First-principles data

CSi6Sn3 (Imm2), +1% biaxial strain in the (001) plane | PET-OMat-S (machine-learned potential) (remark: without LO-TO splitting) | highest phonon wavenumber at q = 0 (without LO–TO splitting) 465 cm^-1
delta-GaSe (P63mc), -2% uniaxial strain along [1-100] | rVV10 (remark: without LO-TO splitting) | highest phonon wavenumber at q = 0 (without LO–TO splitting) 291 cm^-1 [expt.: unstrained GaSe (ε, P-6m2): highest zone-centre phonon 308 cm⁻¹ (298 K, A1' mode, Raman)]
Cd2GaIn3O8 (R-3m) | r2SCAN (remark: without LO-TO splitting) | highest phonon wavenumber at q = 0 (without LO–TO splitting) 625 cm^-1
TaTiZn4 (Pmmm) | PBEsol (remark: without LO-TO splitting) | highest phonon wavenumber at q = 0 (without LO–TO splitting) 277 cm^-1
Ca2BiSbO6 (R-3) | MACE-MPA-0 (machine-learned potential) (remark: without LO-TO splitting) | highest phonon wavenumber at q = 0 (without LO–TO splitting) 656 cm^-1
AlAs2Ga3N2 (P3m1) | r2SCAN (remark: without LO-TO splitting) | highest phonon wavenumber at q = 0 (without LO–TO splitting) 637 cm^-1
Ga2TaAsO8 (Cmmm) | r2SCAN (remark: without LO-TO splitting) | highest phonon wavenumber at q = 0 (without LO–TO splitting) 877 cm^-1
Föppl-structure LiO, +2% biaxial strain in the (11-20) plane | PBEsol (remark: without LO-TO splitting) | highest phonon wavenumber at q = 0 (without LO–TO splitting) 816 cm^-1 [expt.: unstrained LiO (P63/mmc): highest zone-centre phonon 790 cm⁻¹ (powder, Raman)]
GePb5Sn2 (Pm), +3% biaxial strain in the (001) plane | r2SCAN (remark: without LO-TO splitting) | highest phonon wavenumber at q = 0 (without LO–TO splitting) 166 cm^-1
Ba6Ca2SrZn3 (Cmm2) | PBEsol (remark: without LO-TO splitting) | highest phonon wavenumber at q = 0 (without LO–TO splitting) 142 cm^-1
FTi (R-3m), -1% biaxial strain in the (0001) plane | rVV10 (remark: without LO-TO splitting) | highest phonon wavenumber at q = 0 (without LO–TO splitting) 517 cm^-1
RuSi2Zr2 (P4/mbm) | PBEsol (remark: without LO-TO splitting) | highest phonon wavenumber at q = 0 (without LO–TO splitting) 449 cm^-1
ordered Cs2Se0.5S2.5 (Cm) | PBEsol (remark: without LO-TO splitting) | highest phonon wavenumber at q = 0 (without LO–TO splitting) 453 cm^-1
PdZn7 (Fm-3m) | PBEsol (remark: without LO-TO splitting) | highest phonon wavenumber at q = 0 (without LO–TO splitting) 217 cm^-1
ordered Ge0.125Si0.875 (Cm), -2.4% biaxial strain in the (001) plane | PET-OMAD-S (machine-learned potential) (remark: without LO-TO splitting) | highest phonon wavenumber at q = 0 (without LO–TO splitting) 517 cm^-1
SiTa2 (P-3m1), -1% biaxial strain in the (10-10) plane | r2SCAN (remark: without LO-TO splitting) | highest phonon wavenumber at q = 0 (without LO–TO splitting) 434 cm^-1
fluorite-type NiSi2, +2.25% shear strain between [110] and [001] | r2SCAN (remark: without LO-TO splitting) | highest phonon wavenumber at q = 0 (without LO–TO splitting) 343 cm^-1
1T-HfSe2 (P-3m1), -0.5% uniaxial strain along [0001] | r2SCAN+D3(BJ) (remark: without LO-TO splitting) | highest phonon wavenumber at q = 0 (without LO–TO splitting) 223 cm^-1
Ge2SnTa (Pmc21) | PBEsol (remark: without LO-TO splitting) | highest phonon wavenumber at q = 0 (without LO–TO splitting) 235 cm^-1
Ga4SrZn (P6/mmm) | HSE06 (remark: without LO-TO splitting) | highest phonon wavenumber at q = 0 (without LO–TO splitting) 181 cm^-1
WMoPt4 (P4/mmm), +2.4% uniaxial strain along [001], other dimensions held | SevenNet-l3i5 (machine-learned potential) (remark: without LO-TO splitting) | highest phonon wavenumber at q = 0 (without LO–TO splitting) 193 cm^-1
OP2TiZr (C2/m) | PBEsol (remark: without LO-TO splitting) | highest phonon wavenumber at q = 0 (without LO–TO splitting) 604 cm^-1
L21 GaMnNi2 | PET-OMat-S (machine-learned potential) (remark: without LO-TO splitting) | highest phonon wavenumber at q = 0 (without LO–TO splitting) 249 cm^-1
SnTe4V (P-6m2) | rVV10 (remark: without LO-TO splitting) | highest phonon wavenumber at q = 0 (without LO–TO splitting) 263 cm^-1